Na3BiO4 (P2/c): calculated and measured properties

Band gap: measured: 2.61 eV (monoclinic, powder) | calculated: evGW0 3.55 eV; HSE06@PBE 2.62 eV; r2SCAN+rVV10 1.66 eV; G0W0@r2SCAN 3.31 eV; r2SCAN 1.66 eV; QSGW 4.63 eV; G0W0 with spin-orbit coupling 3.29 eV; PBEsol 1.15 eV; LDA 1.18 eV; PBE 1.07 eV; HSE06 2.59 eV; LAK 1.43 eV; an optimally tuned hybrid with spin-orbit coupling 3.38 eV; HSE06, with r2SCAN's spin-orbit correction 2.61 eV
Volume: measured: 13.08 Å³/atom (diffraction) | calculated: HSE06 13.03 Å³/atom; PBEsol 13.14 Å³/atom; SevenNet-0 (machine-learned potential) 13.65 Å³/atom; r2SCAN 12.95 Å³/atom; MACE-MPA-0 (machine-learned potential) 13.73 Å³/atom; PBE 13.66 Å³/atom; r2SCAN+rVV10 12.76 Å³/atom
Formation energy: measured: -288 kcal/mol, or -1.56 eV/atom (formation enthalpy, 298 K) | calculated: MACE-MPA-0 (machine-learned potential) -1.514 eV/atom; r2SCAN+rVV10 -1.574 eV/atom; HSE06 -1.346 eV/atom; SevenNet-0 (machine-learned potential) -1.414 eV/atom; PBEsol -1.446 eV/atom; r2SCAN -1.527 eV/atom; PBE -1.391 eV/atom